Simulation summary

| formula | space group | observed | theory | volume [Å³ per atom] |
|---|---|---|---|---|
| monoclinic Y<sub>6</sub>O<sub>8</sub>(O<sub>2</sub>) | C2/m | - | r²SCAN | 13.5 |
| BaSr5As3 | P1 | - | r²SCAN | 36.2 |
| monoclinic Pb<sub>2</sub>Tc<sub>3</sub>O<sub>8</sub> | P2/m | - | HSE06 | 12.3 |
| orthorhombic Ni<sub>2</sub>In<sub>4</sub>O<sub>9</sub> | Cmcm | - | r2SCAN+U | 11.9 |
| monoclinic Cu<sub>2</sub>Zn<sub>2</sub>O<sub>3</sub> | Pc | - | r²SCAN | 12.1 |
| keithconnite (Pd<sub>20</sub>Te<sub>7</sub>) | - | - | r²SCAN | 17.2 |
| alpha-Zn<sub>2</sub>V<sub>2</sub>O<sub>7</sub> | - | Zn2V2O7 (C2/m): volume = 12.71 Å³/atom (diffraction) | r²SCAN | 13.2 |
| triclinic HoCCl<sub>6</sub> | P-1 | - | r2SCAN+rVV10 | 26.6 |
| YRhTiO5 | Cmc21 | - | r²SCAN | 11.2 |
| ErNi2ScO5 | P2_1/c, monoclinic | - | r2SCAN+U | 10.7 |
| V3AlBi | I4/mmm, tetragonal | - | r2SCAN+rVV10 | 17.6 |
| Nb3C3Sb | P4/mmm | - | r²SCAN | 14.0 |
| monoclinic Na<sub>2</sub>CdGeS<sub>4</sub> | Pc | - | r2SCAN+rVV10 | 24.8 |
| Mg3SbN | R-3m | - | r²SCAN | 17.0 |
| Ca2CoFe2N3 | Cmm2 | - | r²SCAN | 15.2 |
| hexagonal CsTi<sub>3</sub>Te<sub>3</sub> | P6<sub>3</sub>/m | - | r²SCAN | 32.1 |
| monoclinic AgInZrTe<sub>4</sub> | C2/m | - | r2SCAN+rVV10 | 31.3 |
| NiIn2O5 | C2/m | - | r2SCAN+U | 11.3 |
| Nb2MoZn6 | Cmc21 | - | r²SCAN | 14.4 |
| cubic K<sub>4</sub>FeTe<sub>3</sub> | P2<sub>1</sub>3 | - | r2SCAN+rVV10 | 37.7 |
| orthorhombic AcSbS<sub>3</sub> | P2<sub>1</sub>2<sub>1</sub>2<sub>1</sub> | - | r2SCAN+rVV10 | 26.5 |
| monoclinic Zn<sub>5</sub>Te<sub>3</sub>Se<sub>2</sub> | C2 | - | r2SCAN+rVV10 | 25.7 |
| ScRhTiO6 | P312 | - | r2SCAN+U | 11.1 |
| Mg2NiP2 | C2/m | - | r2SCAN+rVV10 | 16.4 |